Formula  Space group  System  Functional  Remark  Result  experiment
CdSiP2  I-42d  -  PBEsol0  -  calculated maximum gap around the Fermi energy 2.584 eV; calculated energy gap between occupied and unoccupied states 2.584 eV  band gap 2.2 eV
Ti₃Nb₃Ir₂  No. 155  neutral Nb vacancy, supercell size: 32 atoms, reference: pure elements  PET-OMat-S (machine-learned potential)  -  formation energy 2.67 eV  -
RhCu₈  No. 139  substitutional Pt on the Cu site (next to 10 Cu and 2 Rh), 1 out of 24  DFT-r2SCAN  -  N(E) within ~0.4 eV of E_F 0.482 states/eV per atom  -
Ag₄TeO₄S  No. 198  -  DFT-PBEsol  -  heat of formation -0.67 eV atom⁻¹  -
ScGaAl2O6  P-3m1  (10-10) surface, 8.2 Å film  DFT-r2SCAN  -  conduction band minimum below the vacuum level 3.38 eV  -
ZnC  No. 164  -  DFT (LDA)  doubtful  N(E) within ~0.4 eV of E_F 0.185 states/eV per atom  -
InAlSe₃  -  sheet  DFT-PBEsol  doubtful  conduction band minimum below the vacuum level 5.14 eV  -
Zn₃Cd₃S₄Se₂  No. 1  -  DFT-PBEsol  -  directionally averaged hole effective mass (harmonic mean) 0.280 m0  -
Ca₂ZnGa₆  No. 12  (110) surface, 10.1-Å-thick slab  HISS  -  N(E) within ~0.2 eV of E_F 0.280 states/eV per atom  -
ordered Mg₀.₈₇₅Zn₀.₁₂₅O  No. 8  neutral O vacancy (site 7 of 8), supercell size: 32 atoms, reference: pure elements  DFT-r2SCAN  -  formation energy 6.70 eV  -
hexagonal InGaO3  P63/mmc  -  DD-RSH-CAM+SOC  -  calculated maximum gap around the Fermi energy 4.676 eV; calculated energy gap between occupied and unoccupied states 4.676 eV  InGaO3 (β-Ga2O3 type, C2/m): band gap 3.3 eV (approximate)
Hf₂PtS₃Se₃  -  sheet  MS1  -  calculated maximum gap around the Fermi energy 1.223 eV; calculated energy gap between occupied and unoccupied states 1.223 eV  -
Sc5AsSe4  Immm  neutral Se vacancy (site 1 of 2), 30-atom cell, from the pure elements  DFT (LDA)  doubtful: it includes the strain energy of another functional's geometry  formation energy 4.14 eV  -
ordered SnCd₀.₂₅Hg₀.₇₅Se₂  No. 160  -  PET-MAD-S 1.6+D3(BJ) (machine-learned potential)  -  mean atomic volume 29.8 Å³ per atom  -
Mg2Cd3Te5  Cm  Hg substituting for Cd (site 1 of 2), 1 in 9  DFT (LDA)  -  calculated maximum gap around the Fermi energy 0.995 eV; calculated energy gap between occupied and unoccupied states 0.995 eV  Cd0.6Mg0.4Te (alloy, F-43m): band gap 2.35 eV (film, 5 K)
In₂Al₆SnSb₇  No. 5  short dopant–dopant distance  PET-OMAD-S (machine-learned potential)  -  pair interaction energy (negative = attractive) 0.087 eV  -